1. Sc3Ru2Pt, (101) surface slab, t_film ≈ 12 Å, surface ∥ parent {310}_cubic, outermost Ru → Fe: HSE06 computed energy gap 0.00 eV
2. wurtz-stannite Cu2HgSiSe4, Sn_Si center, on 1 of 4 sublattice sites: HSE06 computed largest energy gap near the Fermi level 0.894 eV, computed E_gap (HOMO-LUMO) 0.894 eV
3. Te2SeO7 (#31), two-dimensional crystal, 1 ML: PBEsol+D3 E_vac − E_CBM 4.59 eV
4. yttrium sesquioxide (#167): r²SCAN bulk modulus B 148 GPa [measured: Y2O3 (Ia-3): bulk modulus = 146 GPa (powder, equation of state)]
5. Ba2AuSe(1 0 0) (#63), 11.3 Å thick: HSE06 (remark: doubtful: it includes the strain energy of another functional's geometry) surface energy γ 0.55 J m-2
6. anti-ThCr2Si2-type Gd2BiO2, Ta_Gd center, doped with 10% tantalum: r²SCAN density of states N(E) averaged over approximately EF ± 0.4 eV 0.227 states/eV per atom, spin polarization around the Fermi energy -2.08 %, total spin magnetic moment of the cell 62.84 μ_B, max. atomic spin moment ms 6.752 μ_B
7. Mg3Y3PtSi2 (#189), Si_i^{×} center, simulation box of 27 atoms: OFR2 density of states N(E) averaged over approximately EF ± 0.4 eV 0.377 states/eV per atom
8. Rh3Ga(1 0 0) (#59), 8.7 Å thick: r²SCAN mean nearest-neighbor separation 2.639 angstrom, film thickness (nucleus to nucleus) 6.628 angstrom, minimum atomic pair distance r_min 2.628 angstrom
9. NbSn3S8 (#12), two-dimensional crystal, thickness of 2 layers: r2SCAN+D3(BJ) mean nearest-neighbor separation 2.514 angstrom, thickness t measured between outermost atomic centres 9.082 angstrom, mean layer spacing 5.897 angstrom
10. MgLaRhSi2 (I-4m2), (100) surface, 10.3 Å film: r²SCAN work function φ 3.66 eV
11. wolframite-type gallium orthotantalate (#13), Ag_Ta center, on 1 of 8 sublattice sites: mBEEF (remark: doubtful: it includes the strain energy of another functional's geometry) substitution energy 12.47 eV
12. FePtPdNi5 (Pmmm), neutral Pt-on-Pd antisite, 32-atom cell, from the pure elements: r²SCAN defect formation energy -0.37 eV
13. ordered Nb2W2.5Mo0.5(1 1 0) (#123), 9.0 Å thick: AM05 (remark: doubtful) density of states N(E) averaged over approximately EF ± 0.2 eV 0.752 states/eV per atom
14. Ag3I2ClBr6 (#12): HISS+SOC (remark: doubtful: it includes the strain energy of another functional's geometry) enthalpy of mixing ΔH_mix from the C2/m end members AgIBr2 and AgClBr2 2.867 meV/atom
15. Y2Sc3InN6 (Pmm2), neutral Sc vacancy (site 3 of 3), 24-atom cell: LDA (remark: doubtful: the moment doesn't fit the electron count, so bands are partly filled on this k-mesh) total spin magnetic moment of the cell 0.683 μ_B, max. atomic spin moment ms 0.265 μ_B
16. ordered Ge0.8Si0.2 (#12), Ge_Si^{×} center, Si-rich limit, 30-atom supercell: PBEsol defect formation energy -0.04 eV
17. monoclinic sodium hexafluoroscandate, Ti_Sc center, on 1 of 4 sublattice sites: BLYP total spin magnetic moment of the cell 1 μ_B, max. atomic spin moment ms 0.880 μ_B
18. antiferroelectric sodium cyanide (#59), P_N center, on 1 of 16 sublattice sites: r2SCAN0 (remark: doubtful: the cell isn't fully relaxed) computed largest energy gap near the Fermi level 6.060 eV, computed E_gap (HOMO-LUMO) 6.060 eV
19. Y2Al (Pnma), (010) surface, 7.6 Å film: r²SCAN density of states N(E) averaged over approximately EF ± 0.2 eV 1.153 states/eV per atom
20. In3Ga5P7As (#25), Pb_Ga center (site 4 of 5), on 1 of 10 sublattice sites: r2SCAN+rVV10 (remark: doubtful) substitution energy 2.01 eV
21. NbMnFeAl (F-43m): PBEsol+DMFT largest paramagnetic-state d-shell local moment at long times 0.818 μ_B, largest equal-time local magnetic moment of any d shell 2.006 μ_B
22. La2Sc(10-10) (#155), 7.1 Å thick: LDA (remark: doubtful: it includes the strain energy of another functional's geometry) surface energy γ 1.00 J m-2
23. ordered HgSe0.2Te0.8(0 1 0) (#8), 9.1 Å thick: PBEsol (remark: doubtful: the cells may differ in a second way, such as a distortion that only some of them made, so their differences needn't come from the stated change) E_vac − E_CBM 4.35 eV
24. Zr2TiSnTe8 (P2/m), sheet, 2 layers: HSE06+D3(BJ) density of states N(E) averaged over approximately EF ± 0.2 eV 0.206 states/eV per atom